| Crystal | Space group | Case | experiment | Functional | Result |
|---|---|---|---|---|---|
| Cd$_{3}$SSe$_{6}$Zn$_{4}$ | No. 8 | uniaxial strain ε = -0.75% along [010] | - | DFT-PBEsol | volume per atom 24 Å3/atom |
| W | No. 227 | - | - | MS2 | density of states within about 0.2 eV of the Fermi energy 1.402 states/eV per atom |
| CaCdOS | No. 186 | - | - | DFT-PBEsol | lowest optical phonon frequency at Γ (imaginary shown as negative) 48.83 cm^-1 |
| Co$_{3}$Fe$_{2}$Ni$_{2}$Pt | No. 25 | - | - | DFT-r2SCAN | speed of sound (longitudinal, polycrystalline) 5.484 km s⁻¹; aggregate shear-wave velocity V$_{S}$ 2.791 km s⁻¹; θ$_{D}$ from elastic constants 410.4 K |
| C$_{3}$H$_{2}$F$_{6}$O$_{4}$S$_{2}$ | No. 4 | at a pressure of 4 GPa | - | HSE06+D3 | calculated E$_{g}$ 7.1 eV |
| Co$_{3}$Fe$_{7}$Ni$_{3}$Pd | No. 99 | +5.4% [001]/[100] shear strain | - | DFT-r2SCAN | density of states within about 0.4 eV of the Fermi energy 0.692 states/eV per atom; spin polarization near the Fermi level -59.70 %; maximum site-projected spin moment 3.016 Bohr magnetons |
| CuGa$_{3}$Nd | No. 107 | - | ordered moment = 2.33 μB (single crystal, for Nd, 0.3 K, single-crystal neutron diffraction) | WC | density of states within about 0.2 eV of the Fermi energy 3.411 states/eV per atom; spin polarization near the Fermi level 90.78 %; maximum site-projected spin moment 3.252 Bohr magnetons |
| Au$_{5}$CaSi$_{2}$ | No. 71 | uniaxial strain ε = +1% along [010] | - | DFT-HSE06 | calculated E$_{g}$ 0.0 eV |
| orthorhombic PdTi martensite | - | - | - | WC | density of states within about 0.4 eV of the Fermi energy 1.200 states/eV per atom |
| ordered Cs$_{0.75}$Na$_{0.25}$Te | No. 71 | uniaxial strain ε = +0.8% along [001] | - | DFT-PBEsol | strain-induced change in total energy 0.173 meV atom⁻¹; uniaxial normal stress (compression negative) 0.180 GPa |
| Al$_{2}$Co$_{3}$Mn | No. 123 | - | - | SevenNet-l3i5 (machine-learned potential) | bulk modulus 220 GPa |
| LuScGe2O7 | C2 | - | - | DFT-PBEsol | formation energy from the elements -2.7 eV atom⁻¹ |
| IrCo5Ag2 | Amm2 | +1% uniaxial strain along [001], other dimensions held | - | HISS | magnetic moment 1.4 μ_B/atom |
| CoMo$_{11}$ | No. 71 | - | - | MACE-MPA-0 (machine-learned potential) | bulk modulus 280 GPa |
| C$_{8}$H$_{18}$N$_{2}$Te$_{4}$ | No. 12 | +1.5% (100) biaxial strain, out-of-plane dimension fixed | - | HSE06+D3(BJ) | calculated minimum direct band gap 1.789 eV; reciprocal of the direction-averaged inverse hole effective mass 1.022 mₑ |
| TlAuSe | Cmcm | - | - | DFT-PBEsol | volume per atom 28 Å3/atom |